AlSCl7 (Pc) / r2SCAN+rVV10 shifted to the HSE06 gap / refractive index extrapolated to infinite wavelength 1.84 / electronic dielectric constant 3.38 / index of refraction n for 589 nm light 1.90 / birefringence in the long-wavelength limit 0.103 / birefringence at a wavelength of 589 nm 0.118 / Abbe coefficient 18
V4O5F7 (No. 1) / r2SCAN+U shifted to the HSE06 gap / refractive index extrapolated to infinite wavelength 2.00 / electronic dielectric constant 3.98 / index of refraction n for 589 nm light 2.11 / birefringence in the long-wavelength limit 0.251 / birefringence at a wavelength of 589 nm 0.313 / photon energy at which the direct absorption coefficient reaches 1 μm⁻¹ 2.81 eV
GeV4S8 (No. 119) / r2SCAN shifted to the HSE06 gap / refractive index extrapolated to infinite wavelength 3.39 / electronic dielectric constant 11.5 / index of refraction n for 589 nm light 3.27 / photon energy at which the direct absorption coefficient reaches 1 μm⁻¹ 1.21 eV / computed absorption threshold measured from the band-gap energy 0.18 eV / photon energy at which the direct absorption coefficient reaches 10 μm⁻¹ 1.39 eV; vs lab value: GeV4S8 (cubic lacunar spinel, F-43m): electronic permittivity = 12.6 (single crystal, 100 K, infrared reflectivity)
Gd2InSbO7 (Imma) / r2SCAN shifted to the HSE06 gap / refractive index extrapolated to infinite wavelength 1.98 / electronic dielectric constant 3.93 / index of refraction n for 589 nm light 2.02 / birefringence in the long-wavelength limit 0.002 / birefringence at a wavelength of 589 nm 0.003 / Abbe coefficient 38
La2Hf2O7 (No. 4) / r2SCAN shifted to the HSE06 gap / refractive index extrapolated to infinite wavelength 2.02 / electronic dielectric constant 4.08 / index of refraction n for 589 nm light 2.05 / birefringence in the long-wavelength limit 0.043 / birefringence at a wavelength of 589 nm 0.045 / Abbe coefficient 43
ZnNi4O5 (No. 12) / r2SCAN+U shifted to the HSE06 gap / refractive index extrapolated to infinite wavelength 2.16 / electronic dielectric constant 4.67 / index of refraction n for 589 nm light 2.22 / birefringence in the long-wavelength limit 0.002 / birefringence at a wavelength of 589 nm 0.002 / Abbe coefficient 25
RbNiRhF6 (No. 149) / r2SCAN+U shifted to the HSE06 gap / refractive index extrapolated to infinite wavelength 1.51 / electronic dielectric constant 2.28 / index of refraction n for 589 nm light 1.52 / birefringence in the long-wavelength limit 0.033 / birefringence at a wavelength of 589 nm 0.036 / Abbe coefficient 56
NiRuSbO6 (No. 163) / r2SCAN+U shifted to the HSE06 gap / refractive index extrapolated to infinite wavelength 2.49 / electronic dielectric constant 6.18 / index of refraction n for 589 nm light 2.83 / birefringence in the long-wavelength limit 0.252 / birefringence at a wavelength of 589 nm 0.372 / photon energy at which the direct absorption coefficient reaches 1 μm⁻¹ 2.33 eV
C10H11N3O2 (No. 2) / r2SCAN+rVV10 shifted to the HSE06 gap / refractive index extrapolated to infinite wavelength 2.01 / electronic dielectric constant 4.05 / index of refraction n for 589 nm light 2.56 / birefringence in the long-wavelength limit 0.979 / birefringence at a wavelength of 589 nm 2.010 / photon energy at which the direct absorption coefficient reaches 1 μm⁻¹ 2.24 eV
Rb4Cu2BiSb (No. 38) / r2SCAN+rVV10 shifted to the HSE06 gap / refractive index extrapolated to infinite wavelength 2.60 / electronic dielectric constant 6.77 / index of refraction n for 589 nm light 3.39 / birefringence in the long-wavelength limit 0.350 / birefringence at a wavelength of 589 nm 0.626 / photon energy at which the direct absorption coefficient reaches 1 μm⁻¹ 2.05 eV
Ag3Ga(PO4)2 (No. 12) / r2SCAN shifted to the HSE06 gap / refractive index extrapolated to infinite wavelength 1.87 / electronic dielectric constant 3.51 / index of refraction n for 589 nm light 1.90 / birefringence in the long-wavelength limit 0.021 / birefringence at a wavelength of 589 nm 0.023 / Abbe coefficient 39
DyFeTeO6 (No. 163) / r2SCAN+U shifted to the HSE06 gap / refractive index extrapolated to infinite wavelength 1.95 / electronic dielectric constant 3.80 / index of refraction n for 589 nm light 1.99 / birefringence in the long-wavelength limit 0.078 / birefringence at a wavelength of 589 nm 0.088 / Abbe coefficient 30
K2Li2PuS4 (No. 12) / r2SCAN shifted to the HSE06 gap / refractive index extrapolated to infinite wavelength 2.16 / electronic dielectric constant 4.66 / index of refraction n for 589 nm light 2.44 / birefringence in the long-wavelength limit 0.176 / birefringence at a wavelength of 589 nm 0.517 / photon energy at which the direct absorption coefficient reaches 1 μm⁻¹ 2.10 eV
Sm2UN4 (No. 55) / r2SCAN shifted to the HSE06 gap / refractive index extrapolated to infinite wavelength 2.75 / electronic dielectric constant 7.58 / index of refraction n for 589 nm light 2.96 / birefringence in the long-wavelength limit 0.062 / birefringence at a wavelength of 589 nm 0.059 / photon energy at which the direct absorption coefficient reaches 1 μm⁻¹ 2.82 eV
CsMn2V2O7Cl (No. 28) / r2SCAN+U shifted to the HSE06 gap / refractive index extrapolated to infinite wavelength 1.96 / electronic dielectric constant 3.83 / index of refraction n for 589 nm light 2.03 / birefringence in the long-wavelength limit 0.072 / birefringence at a wavelength of 589 nm 0.070 / Abbe coefficient 15
KPb2NpCl8 (P2/m) / r2SCAN+rVV10 shifted to the HSE06 gap / refractive index extrapolated to infinite wavelength 1.84 / electronic dielectric constant 3.38 / index of refraction n for 589 nm light 1.89 / birefringence in the long-wavelength limit 0.069 / birefringence at a wavelength of 589 nm 0.082 / Abbe coefficient 22